{"compound": "rhombohedral bismuth selenide", "space_group": "No. 166", "experiment": "band gap 0.29 eV", "method": "GW (G₀W₀@PBEsol)", "calculated Eg^dir [eV]": 0.406}
{"compound": "Sc3AlN4", "space_group": "No. 166", "method": "PBE", "remark": "doubtful: the gap is so narrow that the bands may be inverted", "hole conductivity effective mass (directional harmonic mean) [m₀]": 0.408}
{"compound": "B2 MgAg", "space_group": "No. 221", "system": "under biaxial strain of +0.75% in the (111) plane", "method": "PBEsol", "min. optical phonon freq. at Γ (imag. as negative) [cm⁻¹]": 201.6}
{"compound": "InS", "space_group": "P-6m2", "system": "+3% biaxial strain in the (0001) plane, other dimensions held", "method": "PBE+D3(BJ)", "strain energy [meV atom⁻¹]": 12.41, "half-trace of the in-plane stress tensor (compression negative) [GPa]": 2.720}
{"compound": "YPd2Si2", "space_group": "No. 139", "system": "in the YNi2Si2 lattice", "method": "PBEsol", "average nearest-neighbor distance [Å]": 2.402, "average Pd-site bond length (4 nearest neighbors) [Å]": 2.340}
{"compound": "WSeO6", "space_group": "P4mm", "method": "MACE-MPA-0 (machine-learned potential)", "atomic volume [Å3/atom]": 14.7}
{"compound": "Ti4AgCu3", "space_group": "Amm2", "system": "+2% biaxial strain in the (001) plane", "method": "PBEsol", "cell length a [Å]": 3.173, "cell length b [Å]": 6.376, "lattice constant c [Å]": 11.65, "D_calc [g/cm3]": 6.904, "average nearest-neighbor distance [Å]": 2.615, "minimum first-shell coordination distance d_min of Ag [Å]": 2.686}
{"compound": "β-quartz silica", "system": "under biaxial strain of -2.4% in the (0001) plane", "method": "PBEsol", "remark": "doubtful", "hole conductivity effective mass (directional harmonic mean) [m₀]": 2.153, "strain energy [meV atom⁻¹]": 6.983}
{"compound": "MgTiO3", "space_group": "Cm", "experiment": "MgTiO3 (R-3): formation enthalpy -1570 kJ/mol (298 K, Kubaschewski's thermochemical tables)", "method": "r²SCAN", "formation energy from the elements [eV per atom]": -3.16}
{"compound": "TiTaWCo9", "space_group": "No. 99", "method": "PBEsol", "density of states within about 0.4 eV of the Fermi energy [states/eV per atom]": 1.038}
{"compound": "PdCuSnBi", "space_group": "P3m1", "method": "PBEsol", "density of states within about 0.2 eV of the Fermi energy [states/eV per atom]": 0.382, "avg. Fermi velocity vF [10⁵ m/s]": 9.506}
{"compound": "TaNb2VO10", "space_group": "No. 81", "system": "under biaxial strain of -1.2% in the (001) plane", "method": "PW91", "calculated Eg^dir [eV]": 2.261}
{"compound": "lead scandium niobate", "space_group": "No. 123", "method": "rSCAN", "remark": "doubtful", "me* [m₀]": 0.45}
{"compound": "Sb2Se2Te", "space_group": "No. 166", "method": "GW (G₀W₀@PBE)", "calculated Eg^dir [eV]": 0.311}
{"compound": "CoNi2Cu", "space_group": "No. 99", "system": "under biaxial strain of -1% in the (001) plane", "method": "LDA", "net magnetization [μB/atom]": 0.65}
{"compound": "C40 chromium disilicide", "experiment": "smallest direct gap 0.67 eV (optical absorption)", "method": "HSE06", "calculated Eg^dir [eV]": 1.599}
{"compound": "Cr2PAs", "space_group": "No. 187", "system": "P = 1.5 GPa", "method": "optB88-vdW", "density of states within about 0.2 eV of the Fermi energy [states/eV per atom]": 0.631, "degree of spin polarisation around EF [%]": 24.50, "largest local magnetic moment (spin contribution) [Bohr magnetons]": 2.190}
{"compound": "TiV2Sn", "space_group": "I4/mcm", "method": "PBE", "largest local magnetic moment (spin contribution) [Bohr magnetons]": 0.000}
{"compound": "ScAlP2", "space_group": "No. 156", "method": "LDA", "C13 [GPa]": 63.04, "C33 [GPa]": 107.6, "C44 [GPa]": 8.95, "isotropic Poisson ratio (VRH)": 0.402, "longitudinal sound speed in the polycrystalline material [km/s]": 6.270, "polycrystalline transverse sound velocity [km/s]": 2.540}
{"compound": "Ge2SbGaTe5", "space_group": "No. 156", "system": "(0001) biaxial strain, ε∥ = -4.5%, ε⊥ = 0", "method": "rev-vdW-DF2", "strain energy [meV atom⁻¹]": 40.27, "half-trace of the in-plane stress tensor (compression negative) [GPa]": -5.526}
{"compound": "Sr5Cl2Br8", "space_group": "No. 85", "method": "PBE", "calculated bandgap [eV]": 4.66}
{"compound": "MgZnO2", "space_group": "No. 8", "system": "P = 6 GPa", "experiment": "MgZnO2 (alloy, P63mc): band gap 4.5 eV (film)", "method": "PBEsol", "calculated Eg^dir [eV]": 1.980}
{"compound": "wurtzite magnesium telluride", "system": "(0001) biaxial strain, ε∥ = +1%, ε⊥ = 0", "method": "PBEsol", "me* [m₀]": 0.16}
{"compound": "Sr2CaTi3O9", "space_group": "Cmmm", "system": "-2% uniaxial strain along [010]", "method": "LDA", "longest center-to-vertex distance in the Ca coordination polyhedron [Å]": 2.738, "mean strain normal to the load axis [%]": 0.538}
{"compound": "lutetium tantalate", "space_group": "No. 115", "experiment": "LuTaO4 (P2/c): volume 11.92 Å³/atom (diffraction)", "method": "PBE", "atomic volume [Å3/atom]": 11.5}
{"compound": "MoAlN2", "space_group": "No. 156", "method": "AM05", "formation energy from the elements [eV per atom]": -0.78}
{"compound": "vanadium nitride", "space_group": "No. 225", "system": "in the NbN lattice", "method": "revPBE", "net magnetization [μB/atom]": 0.72}
{"compound": "Ge3SiO8", "space_group": "No. 65", "method": "r2SCAN+rVV10", "calculated bandgap [eV]": 3.02}
{"compound": "Ag2InSn", "space_group": "No. 65", "method": "PBE", "Debye temperature (elastic) [K]": 100.9}
{"compound": "bcc iron", "space_group": "No. 229", "experiment": "bulk modulus 168 GPa", "method": "CHGNet 0.3.0 (machine-learned potential)", "compression modulus [GPa]": 109}
{"compound": "CdZn2Se3", "space_group": "No. 156", "method": "r²SCAN", "atomic volume [Å3/atom]": 24.7}
{"compound": "Cu3Sn", "space_group": "P63/mmc", "method": "PBE+rVV10L", "density of states within about 0.2 eV of the Fermi energy [states/eV per atom]": 0.263, "energy difference ΔE with respect to the Pmmn phase [meV atom⁻¹]": -4.49}